Computed values

stannite-type ZnAg2GeS4 by r2SCAN+rVV10 => modulus of rigidity 20 GPa, Young's modulus of elasticity 54 GPa
Cr4SiS8 (space group F-43m, no. 216) by DFT (r2SCAN) => volume per atom 18.4 Å3/atom
Zr20Si16B (space group P1, no. 1), without spin polarization by DFT (r2SCAN) => volume per atom 18.3 Å3/atom
La4Se2Br3 (space group P-3m1) by r2SCAN+rVV10, for its lowest face => surface energy γ 0.11 J/m², Φ 3.83 eV
CsPO3 (space group P21/c, no. 14) by r2SCAN+rVV10 => E_form -2.50 eV/atom; vs expt.: formation enthalpy = -1241 kJ/mol (298.15 K, National Bureau of Standards evaluation)
Sc2Si2O7 (space group P-1), (010) surface by DFT (r2SCAN) (remark: with the H2O split) => H2O adsorption energy at a metal or metalloid cation site -1.33 eV, adsorption energy difference (H2O minus NH3) at a metal or metalloid cation site -0.07 eV
FeSb2 (space group Pnnm) by r2SCAN+rVV10 => volume per atom 20.8 Å3/atom; vs expt.: volume = 20.32 Å³/atom (diffraction)
KOCN (space group Ima2, no. 46) by PBE0 => volume per atom 16.6 Å3/atom
Ba2PbB6O12 (space group R-3c) by r2SCAN+rVV10 => volume per atom 13.0 Å3/atom
Bi24TcSb7Se48 (space group Cm) by r2SCAN+rVV10 => density ρ 6.95 g/cm^3, energy relative to competing phases 53 meV per atom, cohesive energy Ec 3.07 eV/atom, total DOS at the Fermi energy 0.00 per eV per atom
In4CdP4S (space group R3m, no. 160) by r2SCAN+rVV10 => E_form -0.43 eV/atom
VRh15Co8S32 (space group R-3m, no. 166) by DFT (r2SCAN) => density ρ 5.41 g/cm^3, energy relative to competing phases 4 meV per atom, cohesive energy Ec 4.54 eV/atom
SnRh2K (space group P63/mmc, no. 194) by DFT (r2SCAN) => modulus of rigidity 19 GPa, Young's modulus of elasticity 50 GPa
cubic Ta2CaO6 by hybrid DFT (HSE06) => computed Eg^dir 3.99 eV, computed band gap including spin-orbit coupling 3.86 eV, density ρ 7.03 g/cm^3, energy relative to competing phases 82 meV per atom; vs expt.: Ta2CaO6 (phase not stated): band gap = 4.0 eV
Ti15PbSr8Ba8O48 (space group Imm2, no. 44), (001) face, alternative termination by DFT (r2SCAN) (remark: may be polar) => E_surf 1.30 J/m²
TaNbO4 (space group C2/m), (110) surface by DFT (r2SCAN) => E_surf 1.10 J/m²